Calculated properties

GaAs (R-3m) / DFT (PBE) / cell volume per atom: 24.1 Å3/atom; vs expt.: GaAs (F-43m): volume 22.59 Å³/atom (diffraction)
InGa2PSb2 (P3m1) / DFT (PBEsol) / cell volume per atom: 27.5 Å3/atom